| formula | space group | case | theory | remark | net magnetization [μB/atom] | experiment |
|---|---|---|---|---|---|---|
| VNi2Te6 | C2/m | at 1.5 GPa | HSE06+D3(BJ) | - | 0.21 | - |
| CrMn2AuN | P4/mmm | - | MVS | - | 1.93 | - |
| FeIrPt₆ | I4/mmm, no. 139 | - | PBEsol | - | 0.55 | - |
| RbCoBiCl₆ | P312, no. 149 | spins alternating (10-11) planes | r²SCAN | - | 0.00 | - |
| SrVSb₂ | R-3m, no. 166 | - | revTPSS | - | 0.39 | - |
| MoFe4Au | F-43m | +1% biaxial strain in the (001) plane | PBEsol | doubtful | 1.05 | - |
| W₃VCrN₅ | R3m, no. 160 | at 4.5 GPa | HSE12s | not the ground state | 0.47 | - |
| Heusler TiCo₂Al | - | - | LDA+SOC | - | 0.16 | saturation moment per atom 0.175 μB (L2_1) |
| MgCoMn₂B | P4/mmm, no. 123 | - | PBEsol | - | 1.21 | - |
| SrCo₂O₃ | Cmmm, no. 65 | +3.38% shear strain between [001] and [010] | HSE03 | doubtful | 0.60 | - |
| double perovskite Pb₂FeMoO₆ | - | - | PBEsol | - | 0.40 | - |
| Mg₂MnCdSeTe₃ | Pm, no. 6 | - | r²SCAN | not the ground state | 0.62 | - |
| Sc₂CoIn | P4/mmm, no. 123 | - | HISS | doubtful | 0.27 | - |
| HfNi₆Zn | P-6m2, no. 187 | - | PBEsol | - | 0.04 | - |
| AlB2-type chromium diboride | - | -1% uniaxial strain along [0001] | LDA | - | 0.00 | - |
| MnFe₅Cd₄ | P4/mmm, no. 123 | - | PBEsol | doubtful | 1.17 | - |
| SmScP₂ | R-3m, no. 166 | - | r²SCAN | - | 1.28 | - |
| Mn₂SSe | I4₁/amd, no. 141 | - | PBEsol+SOC | not the ground state | 2.35 | - |
| TiNiSi-type MnCoGe | - | +3.38% shear strain between [100] and [001] | LDA | - | 1.10 | unstrained MnCoGe (Pnma): saturation moment per atom 1.387 μB (polycrystal, 5 K, SQUID magnetometry) |
| SrBiFeNbO₆ | R3, no. 146 | -2.25% biaxial strain in the (0001) plane, other dimensions held | r²SCAN | - | 0.40 | - |
| Co₅Pd₂ | C2/m, no. 12 | on the lattice of Co5Ni2 | r²SCAN | - | 1.36 | - |
| lithium chromium oxide | C2/m, no. 12 | - | SCAN | - | 0.00 | - |
| Mn4Pd8MgGaBi2 | C2/m | - | HISS | - | 1.19 | - |
| Fe₃Pt₂Ni₅ | P3m1, no. 156 | - | MVS | - | 1.29 | - |
| PbMoF6 | R-3m | - | LDA | - | 0.25 | - |
| VSnSe₃Te | Pm, no. 6 | - | rev-vdW-DF2 | - | 0.08 | - |
| Na₂RuBr₆ | R-3, no. 148 | on the lattice of Ag2RuBr6 | revTPSS | - | 0.22 | - |
| Mn₃Ir | I4/mmm, no. 139 | +2.4% biaxial strain in the (001) plane | PBEsol | - | 0.38 | - |
| RhNiCu₅ | Cm, no. 8 | - | r²SCAN | - | 0.07 | - |
| CrGeAl₂ | I4/mmm, no. 139 | at 15 GPa | BEEF-vdW | - | 0.00 | - |
| HfTiIr2Co2Ga2 | P-4m2 | - | r²SCAN | - | 0.25 | - |
| YMn2B6 | Immm | - | TM | - | 0.25 | - |